Calculated properties

Compound	Space group	System	Method	Result	experiment
ErAlF6	Imma	-	PBE	density 3.32 g/cm³; energy above competing phases 12 meV/atom	-
CdInS2Cl	#156	spin-unpolarized	rev-vdW-DF2	theoretical band gap 1.22 eV	-
AgF3	#15	-	HSE06	theoretical least direct gap 2.21 eV; density 4.33 g/cm³	-
ullmannite-type BiIrSe	-	spin-unpolarized	r2SCAN	volume 21.3 Å³ per atom	-
ordered LiBa0.5Sr0.5Bi	#164	-	r2SCAN	volume 31.5 Å³ per atom	-
BaCaCdSb2	#36	-	r2SCAN+rVV10	volume 32.8 Å³ per atom	-
TlBiHf2O6	#146	-	r2SCAN	volume 14.5 Å³ per atom	-
KCaBi	#129	-	vdW-DF-cx	volume 39.8 Å³ per atom	-
NbNiIr	#40	-	r2SCAN	formation energy -0.37 eV per atom	-
Gd2NCl2F	#115	-	PBE	formation energy -2.42 eV per atom	-
Ba2PdCu3	#191	-	r2SCAN	density 6.39 g/cm³; energy above competing phases 58 meV/atom; cohesive energy 3.48 eV/atom; states at Fermi level 0.38 per eV per atom	-
LiSn	#166	-	r2SCAN	density 5.13 g/cm³; energy above competing phases 24 meV/atom; cohesive energy 2.72 eV/atom; states at Fermi level 0.14 per eV per atom	-
Rb2MgCrF6	P4/mmm	-	HSE06	formation energy -3.10 eV per atom	-
LiHfSn	#194	-	r2SCAN	formation energy -0.39 eV per atom	-
KBrF4	#140	-	r2SCAN+rVV10	formation energy -1.78 eV per atom	formation enthalpy -967.4 kJ/mol (quoted from Shagalov's 2010 dissertation)
PbCdOCl2	C2/m	-	r2SCAN	volume 22.3 Å³ per atom	-